First-principles data

stannite Cu2HgSnSe4 (I-42m, tetragonal), (001)-plane biaxial strain: +2% by HSE06 -> calculated minimum direct band gap 0.209 eV [measured: unstrained Cu2HgSnSe4 (tetragonal, I-42m): band gap 0.17 eV]
RhGe2 (Fm-3m, cubic) by PET-OMat-S (machine-learned potential) -> Hill-averaged shear modulus G_H 12.79 GPa, Young's modulus (Voigt–Reuss–Hill average) 37.04 GPa, C11 137.4 GPa, C12 109.8 GPa, C44 12.15 GPa, ν_VRH 0.448
ordered Mg0.5Zn0.5Pd (P4/mmm, tetragonal), P4/mmm-ordered, unlike-pair fraction 33% by LDA (remark: doubtful: it includes the strain energy of another functional's geometry) -> ΔE relative to the Fm-3m configuration 6.632 meV per atom
Zr2CdAl (P4/mmm, tetragonal), lattice fixed to that of Zr2ZnAl by SevenNet-l3i5 (machine-learned potential) (remark: doubtful: it relaxed to a cell whose proportions differ from the given one's by over 8%) -> bulk modulus K 153 GPa
M'-LuTaO4 (P2/c), -2% biaxial strain in the (100) plane by r2SCAN -> calculated minimum direct band gap 4.753 eV
Li9BiSb2 (Immm, orthorhombic) by PBEsol -> volume 17.5 Å^3/atom
Ca2AuO2Cl (R-3m), +2% biaxial strain in the (0001) plane by MS0 (remark: doubtful) -> reciprocal of the direction-averaged inverse hole effective mass 7.160 m₀
LaAu4Al3 (P4/mmm, tetragonal) by PBEsol -> C33 173.9 GPa, C44 25.37 GPa, ν_VRH 0.376, polycrystalline longitudinal sound velocity 3.673 km s⁻¹, transverse acoustic velocity v_T in polycrystalline form 1.640 km s⁻¹, Debye temperature from elastic constants 204.3 K
GeTiO3 (P4mm, tetragonal), at 16 GPa by SCAN (remark: doubtful) -> effective mass of electrons 0.97 m₀
Mn5CoNi (R3m, rhombohedral) by PBEsol -> electronic DOS in a window of about ±0.2 eV centered on the Fermi energy 1.435 states/eV per atom
Ba3MnSb2O6 (P-3m1, trigonal), at 6 GPa by HSE06 -> max. atomic spin moment m_s 4.438 Bohr magnetons
PuB6 (P4/mmm, tetragonal) by TASK -> calculated bandgap 0.00 eV
Zn3Cd5Se4Te4 (Cm) by PBEsol (remark: doubtful: the gap is so narrow that the bands may be crossed or inverted) -> calculated bandgap 0.13 eV
CaSe (P6_3/mmc, hexagonal) by evGW0@r2SCAN -> calculated minimum direct band gap 3.541 eV [measured: CaSe (NaCl structure, Fm-3m): smallest direct gap 4.9 eV (2 K, at X)]
FeCo2Ni (P2/m) by LDA -> volume 10.2 Å^3/atom
AlGaN2 (P3m1), P3m1 order with 38% unlike pairs by r2SCAN -> volume 10.9 Å^3/atom
Ga3BN2P2 (P3m1) by r2SCAN -> E_f 0.12 eV per atom
MgAs2O6 (P-31m, trigonal) by MACE-MPA-0 (machine-learned potential) -> E_f -1.77 eV per atom
Pb2HgSnTe4 (P2/m, monoclinic) by PBEsol -> calculated bandgap 0.00 eV
RbPaF6 (Cmme, orthorhombic), at 2.5 GPa by PBE0 -> calculated bandgap 7.25 eV
Al5GaPN2Sb3 (Cm, monoclinic) by PBEsol -> volume 19.9 Å^3/atom
HfRh4In2Si (P4/mmm, tetragonal), (001)-plane biaxial strain: +2% by PET-OMat-S (machine-learned potential) -> volume 16.2 Å^3/atom
MgCd7O8 (Cm) by r2SCAN -> ⟨d_NN⟩ (Cd site, 4-fold coordination) 2.205 Å
Mg4ZnCdSe6 (C2) by PBEsol -> strong-absorption edge at α = 10 × 10⁴ cm⁻¹ 2.677 eV, R at 589 nm 30.49 %, refractive index n (λ = 589 nm) 3.446, k at 589 nm 0.254, refractive index n (λ = 193 nm) 2.271, k at 193 nm 2.151
C22H8S6 (P-1, triclinic), at 1 GPa by rVV10 -> calculated minimum direct band gap 0.986 eV
UCu2Si2 (P4/nmm, tetragonal) by HSE06 -> electronic DOS in a window of about ±0.2 eV centered on the Fermi energy 0.249 states/eV per atom, spin polarisation near the Fermi level 24.77 %, max. atomic spin moment m_s 2.009 Bohr magnetons [measured: UCu2Si2 (I4/mmm): ordered moment 2 μB (for U, neutron powder diffraction)]
EuMg5 (Cmmm, orthorhombic) by LDA+U+SOC (remark: not the ground state) -> net spin moment 1.20 μ_B/atom
Sc5P4S (I4/mmm), at 3 GPa by HISS -> electronic DOS in a window of about ±0.2 eV centered on the Fermi energy 0.142 states/eV per atom
Ca3LuNP2 (Immm, orthorhombic) by HSEsol -> calculated minimum direct band gap 1.401 eV
Hf4Pt3Co (Pm, monoclinic) by r2SCAN -> electronic DOS in a window of about ±0.2 eV centered on the Fermi energy 0.537 states/eV per atom, Hill-averaged shear modulus G_H 49.73 GPa, Young's modulus (Voigt–Reuss–Hill average) 136.8 GPa, ν_VRH 0.376, polycrystalline longitudinal sound velocity 3.987 km s⁻¹, transverse acoustic velocity v_T in polycrystalline form 1.779 km s⁻¹
B20 CrGe, uniaxial strain ∥ [111]: -1.5% by PBEsol -> volume 12.9 Å^3/atom
Nb7Ge (Pm-3, cubic) by PBEsol -> volume 17.3 Å^3/atom